Simulation summary

1. indium gallium sulfide (InGa3S4) in P3m1, no. 156, using the InGa3Se4 cell parameters: HSE06@PBE calculated minimum vertical band gap 1.357 eV
2. rhombohedral NaNbO3 in R3c, no. 161, biaxially strained by +2.4% in the (0001) plane: PBEsol calculated minimum vertical band gap 2.607 eV; vs measured: unstrained NaNbO3 (Pbcm): smallest direct gap = 4.45 eV (295 K, spectroscopic ellipsometry)
3. rock-salt CaS: PBE calculated minimum vertical band gap 3.180 eV; vs measured: smallest direct gap = 5.34 eV
4. BC2N in Pmm2, no. 25: GW (G₀W₀@PBE) calculated minimum vertical band gap 3.247 eV
5. Mg2SiGeN4 in Pc, no. 7, ε_biax = +1.5% in the (010) plane, all other strains zero: HSE06@PBE calculated minimum vertical band gap 4.796 eV
6. HgSWO6 in P-421m: PBE0@PBE calculated minimum vertical band gap 3.997 eV
7. scandium aluminum nitride (ScAlN2) in P4/mmm, no. 123: GW (G₀W₀@PBE) calculated minimum vertical band gap 1.895 eV
8. CsKH2F4 in I422, no. 97: HSE06@PBE calculated minimum vertical band gap 8.619 eV
9. BeCd3S3Se in R3m, no. 160: PBEsol calculated minimum vertical band gap 0.835 eV
10. Na2FI in R-3m: PBEsol calculated minimum vertical band gap 1.750 eV
11. LaLuO3 in P3m1, +3% biaxial strain in the (0001) plane: HSE03 calculated minimum vertical band gap 4.979 eV; vs measured: LaLuO3 (Pnma): optical gap = 5.6 eV (at an unstated temperature, on a single crystal)
12. Ga3PAs2 in I-4m2: PBE calculated minimum vertical band gap 0.540 eV
13. Sn2OF2 in C2/m, no. 12, biaxially strained by -1% in the (001) plane: r2SCAN+rVV10 calculated minimum vertical band gap 2.733 eV
14. MgAg2GeTe4 in I-4, no. 82, biaxially strained by -0.8% in the (001) plane: PBEsol calculated minimum vertical band gap 0.255 eV
15. indium gallium aluminum phosphide (InGaAlP3) in P3m1, no. 156, sheared by +2.4% between the [1-100] and [0001] axes: PBE calculated minimum vertical band gap 0.966 eV
16. indium gallium aluminum arsenide (InGa2Al2As5) in Cm, no. 8, biaxially strained by -1% in the (001) plane: HSE06@PBE calculated minimum vertical band gap 1.554 eV
17. zinc hafnium tin oxide (Zn2HfSnO6) in R3, no. 146: PBE0@PBE calculated minimum vertical band gap 5.330 eV
18. sphalerite (ZnS), ε_biax = +3% in the (001) plane, all other strains zero: HSE06@PBE calculated minimum vertical band gap 3.028 eV; vs measured: unstrained ZnS (sphalerite, F-43m): band gap = 3.6 eV
19. indium gallium phosphide (InGaP2) in Pmn2_1, no. 31: HSE06@PBE calculated minimum vertical band gap 1.775 eV; vs measured: Ga0.5In0.5P (alloy, F-43m): band gap = 1.98 eV
20. SnSi5Ge6 in Pmm2, no. 25: PBEsol (remark: doubtful: the gap is so narrow that the bands may be crossed or inverted) calculated minimum vertical band gap 0.182 eV
21. CdSn2GeO4 in Cm: rSCAN calculated minimum vertical band gap 0.782 eV
22. CdMgSSe in P3m1, no. 156, biaxially strained by +0.75% in the (0001) plane: HSE06@PBE calculated minimum vertical band gap 2.486 eV
23. YAl3InN5 in Imm2: PBE calculated minimum vertical band gap 1.538 eV
24. Mg4CdZnAs4 in Pm: GLLB-SC calculated minimum vertical band gap 1.214 eV